Calculated properties

ordered W₀.₇₅Mo₀.₂₅Se₀.₇₅Te₁.₂₅ (No. 8), neutral Se vacancy defect (site 2 of 3), 24-atom cell | r²SCAN0 | calculated widest gap in the density of states around EF: 1.298 eV | calculated E_LUMO − E_HOMO: 1.298 eV
Ca5Se4Te (I4/m), neutral Se interstitial, 30-atom cell | DFT-HSE06 | calculated widest gap in the density of states around EF: 2.972 eV | calculated E_LUMO − E_HOMO: 2.972 eV
PtSn₂HfS₈ (No. 156) | DFT-HSE06 | calculated widest gap in the density of states around EF: 1.563 eV | calculated E_LUMO − E_HOMO: 1.563 eV
SnPbSeTe (No. 10), S-on-Te substitution (next to 2 Pb and 4 Sn), 12.5% S | B3LYP | calculated widest gap in the density of states around EF: 0.990 eV | calculated E_LUMO − E_HOMO: 0.990 eV
Sc₂S₃ (No. 70) | N12 | calculated widest gap in the density of states around EF: 1.078 eV | calculated E_LUMO − E_HOMO: 1.078 eV [expt.: band gap = 2.8 eV]
RbLiCdS2 (I-4m2), Pd substituting for Li, 1 in 5 | HSE12 (remark: doubtful) | calculated widest gap in the density of states around EF: 1.681 eV
AlCdLa₃S₇ (No. 173), neutral S vacancy defect (site 1 of 3), 24-atom cell | DFT-PBEsol | calculated widest gap in the density of states around EF: 1.172 eV | calculated E_LUMO − E_HOMO: 1.172 eV
Sn₂PbBaO₆ (No. 25) | DFT-HSE06 | calculated widest gap in the density of states around EF: 2.733 eV | calculated E_LUMO − E_HOMO: 2.733 eV
Bi2Se2ClI (P3m1), Ge substituting for Bi (6-fold site), 1 in 8 | DD-r²SCANH (remark: doubtful) | calculated widest gap in the density of states around EF: 1.013 eV
MgCa₂BaSi₂O₈ (No. 147), S-on-O substitution (4-fold site), 12.5% S | GW (G0W0 from r²SCAN) | calculated widest gap in the density of states around EF: 6.596 eV | calculated E_LUMO − E_HOMO: 6.596 eV
B-V₂O₅ (No. 15) | WC | calculated widest gap in the density of states around EF: 1.298 eV | calculated E_LUMO − E_HOMO: 1.298 eV [expt.: V2O5 (orthorhombic layered (Pmmn)): optical gap = 2.3 eV (single crystal, 300 K, transmission EELS)]
ordered In₀.₂₅Al₀.₇₅P₀.₅As₀.₅ (No. 160), Se-on-P substitution (site 3 of 4), 25% Se | DFT-PBEsol | calculated widest gap in the density of states around EF: 0.436 eV | calculated E_LUMO − E_HOMO: 0.000 eV